Simulation summary

- Sn2GeTe3 (P-3m1), +1% uniaxial strain along [0001]: DFT-PBEsol (remark: doubtful) energy relative to the unstrained cell 0.387 meV/atom
- KNaMnO3 (Cmcm): PBE+U lattice constant a 5.808 Å, lattice constant b 10.80 Å, lattice constant c 5.513 Å
- CoAl (Pmm2), -2.25% uniaxial strain along [001]: DFT-PBE longest distance from Al to its first shell of neighbours 3.197 Å
- ZrOS (P213): DFT-PBE electron effective mass 0.96 m_e
- La3AlO6 (Pm): LAK hole mass (harmonic mean over directions) 5.262 m_e
- MgGeZn2O4 (Ima2): DFT-PBEsol density 4.513 g/cm³, mean distance to the nearest neighbour 1.979 Å, lattice constant a 6.577 Å, lattice constant b 7.932 Å, lattice constant c 8.229 Å, mean distance from the Ge site to its 4 nearest neighbours 2.148 Å
- wurtzite ZnTe: HSE06@PBE calculated band gap 1.92 eV [measured: ZnTe (P63mc): band gap 2.3 eV (nanostructure, micro-photoluminescence of single nanowires at room temperature)]
- ordered Mg0.5Zn0.5O (P3m1), -1.6% uniaxial strain along [11-20]: DFT-PBE lowest optical phonon at the zone centre (negative if imaginary) 127.8 cm⁻¹, mean electronic relative permittivity 3.758
- wurtzite InN (P63mc): DFT-PBEsol volume 15.5 Å³/atom [measured: volume 15.39 Å³/atom (diffraction)]
- RbGaTe2 (P63/mmc): WC volume 32.2 Å³/atom
- ordered CuCl0.5Br0.5 (P3m1), -0.8% biaxial strain in the (0001) plane: GFN1-xTB (tight binding) hole mass (harmonic mean over directions) 3.792 m_e, energy relative to the unstrained cell 0.637 meV/atom, mean in-plane stress, positive in tension -0.565 GPa
- InB3N3As (Pmm2): PBE+D3(BJ) formation energy 0.12 eV/atom